Calculated properties

At the GGA-PBEsol level, In3GaPSb3 (Pmm2) shows a calculated energy separation between the highest filled and lowest empty states of 0.046 eV.

According to r²SCAN, alpha-Ga₂O₃(0001) (R3̄c) (6.7 Å thick film) has a calculated electronic band gap of 3.7 eV. Measurements on bulk Ga2O3 (α, corundum, R-3c) find a band gap of 5.1 eV.

According to r²SCAN, W substituting for Ti in Zr3Ti2Si3 (P63/mcm) (1 in 8) has an a of 7.782 Å, a unit-cell parameter c of 5.314 Å, an average of the 8 shortest interatomic distances from the doping site of 2.691 Å and a lattice volume change on a per-atom basis of -0.547 %.

At the PET-OMat-S (machine-learned potential) level, CsCl-type GdZn shows a ΔH_f of -0.4 eV atom⁻¹.

According to r²SCAN, a neutral W vacancy (next to 4 Nb and 4 W) in NbW4 (I4/mmm) (25-atom cell) has a near-Fermi-level density of states (DOS, window half-width ≈ 0.4 eV) of 0.501 states/eV per atom.

At the GGA-PBEsol level, the (100) surface of GaAlN2 (P-4m2) (11.0 Å film) shows an electron affinity of 3.7 eV.

At the AM05 level, the (100) surface of YAl2N3 (P21/m) (11.1 Å film) shows an ionization potential of 2.4 eV.

According to PBE+D3(BJ), a P-for-S substitution in TaMoS₂Se₂ (P6̄m2) (substituted fraction x = 1/8) has an a of 3.295 Å, a unit-cell parameter c of 12.21 Å, an average of the 3 shortest interatomic distances from the doping site of 2.462 Å and a lattice volume change on a per-atom basis of -0.457 %.

According to r²SCAN, a Ti-for-Y substitution in YAlO₃ (R32) (Ti doping level: 25%) has an a of 5.254 Å, a unit-cell parameter c of 13.59 Å, an average of the 6 shortest interatomic distances from the doping site of 2.090 Å and a lattice volume change on a per-atom basis of -4.643 %.

According to GGA-PBE, Ga₃Al₃N₄As₂ (P1) has a calculated energy separation between the highest filled and lowest empty states of 0.000 eV.

At the GGA-PBEsol level, Ag at a substitutional site in In (Im3̄m) (substituted fraction x = 1/32) shows an a of 3.709 Å, an average of the 8 shortest interatomic distances from the doping site of 3.030 Å and a lattice volume change on a per-atom basis of -1.238 %.

At the r²SCAN level, a P-for-Se substitution in NbWSe₂Te₂ (P6̄m2) (substituted fraction x = 1/8) (remark: doubtful: it includes the strain energy of another functional's geometry) shows a ΔE_sub of 1.1 eV.

At the r²SCAN level, MoSi2-type Hf₂Cu (I4/mmm) shows a near-Fermi-level density of states (DOS, window half-width ≈ 0.4 eV) of 0.525 states/eV per atom.

At the GGA-PBE level, ZnSiN₂(112̄0) (R3̄m) (4.3 Å thick film) shows a workfunction of 4.5 eV.

According to GGA-PBEsol, a neutral lattice vacancy in Cu (27-atom supercell) has a near-Fermi-level density of states (DOS, window half-width ≈ 0.4 eV) of 0.288 states/eV per atom.

According to PET-OMAD-S (machine-learned potential), Be₉Mg₂Ga (P6̄2m) has a V/N of 11 Å3/atom.

At the r²SCAN level, a neutral Ga antisite on the In site in InGaAs₂ (P3m1) (relative to the pure elements, supercell of 36 atoms) (remark: doubtful: it includes the strain energy of another functional's geometry) shows a formation enthalpy of -0.2 eV.

According to LDA, a sheet of 2H-WTe2 (P63/mmc) (3 layers) has an ionization potential of 4.8 eV.

At the r²SCAN level, a neutral Al monovacancy in Re₂AlB₂ (Cmmm) (relative to the pure elements, supercell of 25 atoms) shows a formation enthalpy of 1.4 eV.

According to MACE-MPA-0+D3(BJ) (machine-learned potential), a neutral N monovacancy (site 1 of 8) in SnGeSi₄N₈ (Pm) (relative to the pure elements, supercell of 28 atoms) has a formation enthalpy of 2.0 eV.

According to PET-MAD-S 1.6 (machine-learned potential), ZrTiSi₂(100) (Pmn2₁) (3.7 Å thick film) has a surface energy of 1.9 J/m2.

According to PET-MAD-S 1.6 (machine-learned potential), the (11-20) surface of TiSi3C4 (P3m1) (7.8 Å film) has a surface energy of 2.5 J/m2.

According to GGA-PBEsol, α-Zr(101̄0) (8.3 Å thick film) has a workfunction of 4.5 eV. In the lab, Zr (P63/mmc) shows a work function of 4 eV (approximate mid-value of reported values).

At the HSE level, a neutral O monovacancy (site 2 of 2) in CuGaO₂ (Pna2₁) (32-atom supercell) shows a calculated max. energy gap near E_F of 1.779 eV and a calculated energy separation between the highest filled and lowest empty states of 1.779 eV. In experiments on undoped CuGaO2 (Pna21), the band gap is 1.47 eV (powder, diffuse reflectance absorption edge).